Computed values

Measurements on unstrained GaAs (F-43m) find a volume of 22.59 Å³/atom (diffraction). According to PET-OMAD-S (machine-learned potential), gallium monoarsenide (uniaxial strain ∥ [110]: -2.4%) has a volume of 22.4 Å3/atom.
According to DFT (LDA), cadmium zirconate in R-3 has a C33 of 182.2 GPa, a C44 of 37.34 GPa, a Poisson's ratio (Hill) of 0.365, a longitudinal sound velocity vl (polycrystalline) of 5.898 km s⁻¹, an isotropic aggregate VS of 2.720 km s⁻¹ and a Debye temperature ΘD from the average sound velocity of 390.6 K.
According to LDA+SOC, hexagonal close-packed rhenium (ε_biax = +3% in the (10-10) plane) has a D(E) averaged from about 0.2 eV below to about 0.2 eV above EF of 0.797 states/eV per atom.
According to MS2, ordered Mg0.5Zn0.5O in P4/mmm has an orientationally averaged effective hole mass (harmonic average) of 0.740 m_0.
At the MACE-MPA-0 (machine-learned potential) level, B3 aluminum monophosphide shows a volume of 20.7 Å3/atom.
According to DFT-PBE, Na4HI3 in Pm-3m has a bulk elastic modulus of 15 GPa.
According to DFT-PBEsol, TiTa2 in Cmcm has a volume of 17.2 Å3/atom.
As measured, AlH3 (R-3c) at ambient pressure has an optical gap of 3.72 eV (powder, UV-vis diffuse reflectance absorption edge). According to PBE0, alpha-alane (aluminum trihydride) (P = 10 GPa) has a calculated direct band gap of 5.547 eV.
According to DFT-PBEsol, LiBeAs in P4/nmm has an isotropic shear modulus μ (Hill approximation) of 36.83 GPa, a Young's modulus E in the Hill approximation of 90.78 GPa, a C11 of 158.9 GPa, a C12 of 5.99 GPa and a C13 of 21.91 GPa.
At the DFT-PBEsol level, sudburyite (PdSb) in P63/mmc shows a phonon-limited basal-plane resistivity at room temperature of 13.75 μΩ cm, a 300 K lattice-scattering resistivity along c of 15.86 μΩ cm, an electron-phonon coupling parameter of 0.514 and a 300 K electron mean free path of 7.635 nm.
In experiments on unstrained SiC (3C, F-43m), the electron mass is 0.32 m_e (conductivity). According to GFN1-xTB (tight binding), 3C-carborundum (uniaxial strain ∥ [001]: -2%) (remark: doubtful: the result may have an error that comes from the set-up or the analysis) has an electron band mass of 0.44 m_0.
As measured, Si (Fd-3m) has a volume of 20.02 Å³/atom (diffraction). At the MACE-MPA-0 (machine-learned potential) level, diamond cubic Si in Fd-3m shows a volume of 20.4 Å3/atom.
At the PET-OMAD-S (machine-learned potential) level, elpasolite Cs2NaScF6 in Fm-3m shows a volume of 17.0 Å3/atom.
At the DFT-PBEsol level, Zr2CB in P-3m1 shows a ρ_calc of 6.334 g/cm3, a mean distance to the closest neighbouring atom of 2.368 Å, a unit-cell parameter a of 3.449 Å, a unit-cell edge length c of 5.223 Å and a mean B-site bond distance (CN = 6) of 2.409 Å.
When TaB2 (P6/mmm) is measured, the Debye temperature is 545 K. At the DFT-PBEsol level, AlB2-type tantalum diboride shows a Debye temperature ΘD from the average sound velocity of 658.6 K.
Experimentally, SrS (Fm-3m) at ambient pressure has a volume of 27.27 Å³/atom (diffraction). According to DFT-PBEsol, NaCl-type strontium monosulfide (P = 2 GPa) has a volume of 25.8 Å3/atom.
In experiments on BaRuO3 (Pm-3m), a = 4.006 Å (powder X-ray diffraction). At the DFT-PBEsol level, cubic perovskite barium ruthenium trioxide shows a ρ_calc of 7.589 g/cm3, a mean distance to the closest neighbouring atom of 2.150 Å, a unit-cell parameter a of 3.972 Å and a mean Ru-site bond distance (CN = 6) of 1.986 Å.
At the DFT-PBE level, BaPb2As2 in P-3m1 shows a volume of 34.0 Å3/atom.
At the DFT-PBEsol level, GaYN2 in P-4m2 shows an electron band mass of 0.22 m_0.
According to DFT-r2SCAN, elemental barium in Im-3m (uniaxial ε_[111] = +2.4%, ε⊥ = 0) has a basal-plane resistivity scaling figure of merit (ρ0λ) of 27.45 10⁻¹⁶ Ω m², a ρλ along the c-axis of 25.24 10⁻¹⁶ Ω m², a strain energy per atom of 2.404 meV atom⁻¹ and a σ_uniaxial (tensile > 0) of 0.471 GPa.
In experiments on ZrO2 (tetragonal, P42/nmc), the smallest direct gap is 5.87 eV (film, nanostructure, 5 nm layers in Al2O3 nanolaminate, Al2O3 absorption subtracted, optical transmission and reflection). According to GW (G₀W₀@LDA), zirconium(IV) oxide in P4_2/nmc (uniaxial strain ∥ [110]: +3%) has a calculated direct band gap of 5.568 eV.
In experiments on unstrained Mg (P63/mmc), the volume is 23.24 Å³/atom (diffraction). At the DFT-r2SCAN level, hexagonal close-packed elemental magnesium (ε_biax = -1.5% in the (0001) plane) shows a volume of 22.2 Å3/atom.
According to DFT (LDA), WSi in P-6m2 has a volume of 14.4 Å3/atom.
According to PET-OMat-S (machine-learned potential), Sr3CaO4 in Pm-3m has a volume of 16.8 Å3/atom.
At the DFT-r2SCAN level, corundum-type gallium sesquioxide shows an orientationally averaged effective hole mass (harmonic average) of 1.388 m_0.
According to DFT-PBEsol, defect chalcopyrite HgIn2Te4 in I-4 has an orientationally averaged effective hole mass (harmonic average) of 0.114 m_0, an isotropic shear modulus μ (Hill approximation) of 14.32 GPa, a Young's modulus E in the Hill approximation of 36.38 GPa, a C11 of 37.48 GPa and a C12 of 19.31 GPa.
At the HSE06@PBE level, InAl2P2As in I-4m2 (-3% biaxial strain in the (001) plane) shows a calculated direct band gap of 2.576 eV.
In experiments on unstrained ZrN (Fm-3m), the density is 7.37 g/cm³. According to DFT-PBEsol, rock-salt ZrN in Fm-3m (-3% biaxial strain in the (001) plane) has a ρ_calc of 7.781 g/cm3, a mean distance to the closest neighbouring atom of 2.208 Å, a shortest Zr nearest-neighbour distance of 2.208 Å, a maximum first-shell bond length around zirconium of 2.303 Å and a lattice strain Δd/d0 of the (001) planes of 1.188 %.
In the lab, unstrained BP (F-43m) shows a shear modulus of 136 GPa, a Young's modulus of 324 GPa and a Poisson's ratio of 0.19. At the DFT-PBEsol level, zinc-blende boron monophosphide (ε_biax = -1.5% in the (001) plane) shows an isotropic shear modulus μ (Hill approximation) of 168.2 GPa, a Young's modulus E in the Hill approximation of 387.1 GPa, a strain energy per atom of 6.558 meV atom⁻¹, a mean in-plane stress σ∥ (positive = tensile) of -6.156 GPa and a Poisson's ratio (Hill) of 0.150.
Experiment gives TaNbMo (bcc, Im-3m) a bulk modulus of 174 GPa (polycrystal, as laser-clad deposit, some gas porosity). At the PET-OMat-S (machine-learned potential) level, TaNbMo in P3m1 shows a bulk elastic modulus of 202 GPa.
According to DFT-PBE, MgCaO2 in R-3m has a volume of 12.0 Å3/atom.
At the DFT-PBEsol level, GeSiO4 in Cmmm shows a Debye temperature ΘD from the average sound velocity of 908.3 K.